a (110)-oriented gallium(III) arsenide surface (18.3 Å thick) was studied in PBE+D3(BJ), where its valence band maximum below the vacuum level equals 4.9 eV. Measurements on it find an ionisation energy of 5.5 eV (zinc blende, single crystal, (110) face, cleaved in UHV). A sheet of SnGeSe2 (Pmc21) (1 layer) was studied in HSE06@PBE (remark: doubtful), where its valence band maximum below the vacuum level equals 4.6 eV. A sheet of MoSTe (P-3m1, trigonal) (2 layers thick) was studied in PBE+D3(BJ), where its valence band maximum below the vacuum level equals 5.9 eV. a (010)-oriented PdSeS surface (P212121, orthorhombic) (8.7 Å thick) was studied in GGA-PBEsol, where its valence band maximum below the vacuum level equals 4.8 eV. Within GGA-PBEsol, a (010)-oriented zinc germanium nitride surface (P21/c, monoclinic) (12.7 Å thick) is found to have a valence band maximum below the vacuum level of 5.9 eV. Within RPBE, a (11-20)-oriented ZnLa2P2Te surface (P-6m2, hexagonal) (9.2 Å thick) is found to have a valence band maximum below the vacuum level of 4.2 eV. The (10-10) surface of hexagonal diamond Si (P63/mmc) (10.0 Å film, hydrogen-capped) was studied in GGA-PBEsol, where its valence band maximum below the vacuum level equals 4.5 eV. Within GGA-PBEsol, a (0001)-oriented SrCd2As2 surface (P-3m1, trigonal) (7.3 Å thick) is found to have a valence band maximum below the vacuum level of 4.3 eV. A sheet of WMoS2Se2 (Cm, monoclinic) (1 monolayer) was studied in DFT-LDA, where its valence band maximum below the vacuum level equals 5.7 eV. Within HSE, a neutral Te vacancy (V_Te) in a sheet of tungsten telluride (36 atoms per supercell) (remark: doubtful) is found to have a valence band maximum below the vacuum level of 5.1 eV. Within DFT-LDA, a sheet of WPBr (R3m, rhombohedral) (1 monolayer) (remark: doubtful) is found to have a valence band maximum below the vacuum level of 6.1 eV. A sheet of orthorhombic germanium monoselenide (2 layers thick) was studied in HSE06@PBE, where its valence band maximum below the vacuum level equals 4.8 eV. When GeSe (orthorhombic (GeS-type, Pnma)) is measured, the ionisation energy is 5.47 eV (photoemission). The (11-20) surface of 2H-SiC (P63mc) (10.8 Å film, hydrogen-capped) was studied in GGA-PBEsol, where its valence band maximum below the vacuum level equals 5.0 eV. Within PBE+D3, a (001)-oriented ordered Ge0.5Si0.5O2 surface (P21, monoclinic) (14.3 Å thick) is found to have a valence band maximum below the vacuum level of 8.2 eV. Within GGA-PBEsol, a (11-20)-oriented GaAlO3 surface (R3c, rhombohedral) (7.3 Å thick) is found to have a valence band maximum below the vacuum level of 7.1 eV. The (11-20) surface of Zn2SSe (R3m) (5.8 Å film) was studied in HSE06@PBE, where its valence band maximum below the vacuum level equals 6.6 eV. The (11-20) surface of CdZnSeTe (P3m1) (8.7 Å film) was studied in PBE+D3(BJ), where its valence band maximum below the vacuum level equals 5.6 eV. a (010)-oriented ordered Sn0.5Ge0.5O2 surface (P21/c, monoclinic) (9.4 Å thick) was studied in GGA-PBEsol, where its valence band maximum below the vacuum level equals 8.0 eV. a (11-20)-oriented SrInAl2Sb surface (P3m1, trigonal) (4.5 Å thick) was studied in DFT-LDA, where its valence band maximum below the vacuum level equals 4.2 eV. Within DFT-LDA, a sheet of Ga6TeSe5 (remark: doubtful) is found to have a valence band maximum below the vacuum level of 5.8 eV. A sheet of InGaSeTe (R3m) (2 layers) was studied in DFT-LDA (remark: doubtful), where its valence band maximum below the vacuum level equals 5.2 eV. A sheet of indium monosulfide (P-6m2, hexagonal) (1 monolayer) was studied in HSE06+D3(BJ), where its valence band maximum below the vacuum level equals 7.0 eV. a (010)-oriented marcasite-type iron diselenide surface (Pnnm, orthorhombic) (14.5 Å thick) was studied in GGA-PBEsol (remark: doubtful), where its valence band maximum below the vacuum level equals 5.0 eV. Within GGA-PBE, a (11-20)-oriented ordered InAs0.75Sb0.25 surface (P3m1, trigonal) (11.1 Å thick) is found to have a valence band maximum below the vacuum level of 4.8 eV. a (010)-oriented SnGe2SeTe2 surface (Cm, monoclinic) (6.3 Å thick) was studied in GGA-PBE, where its valence band maximum below the vacuum level equals 4.8 eV. The (100) surface of MgSiO3 (C2/m) (6.3 Å film) was studied in GGA-PBE, where its valence band maximum below the vacuum level equals 7.7 eV. A sheet of 2H-tungsten disulphide (3 layers thick) was studied in DFT-LDA, where its valence band maximum below the vacuum level equals 5.4 eV. Experiment gives WS2 (R3m) an ionisation energy of 5.74 eV (film, 1 layer). The (11-20) surface of GaAl2P3 (P3m1) (7.7 Å film) was studied in r²SCAN, where its valence band maximum below the vacuum level equals 5.9 eV. a (110)-oriented zincblende aluminium phosphide surface (7.8 Å thick) was studied in GGA-PBE, where its valence band maximum below the vacuum level equals 5.8 eV. Within r2SCAN+D3(BJ), a sheet of ordered HfS0.5Se1.5 (Pm, monoclinic) (1 monolayer) is found to have a valence band maximum below the vacuum level of 6.0 eV. Within HSE, a sheet of Ga3Te2Se is found to have a valence band maximum below the vacuum level of 5.5 eV. A sheet of ordered Mg0.5Cd0.5Cl2 (C2/m, monoclinic) (3 layers thick) was studied in HSE, where its valence band maximum below the vacuum level equals 8.8 eV.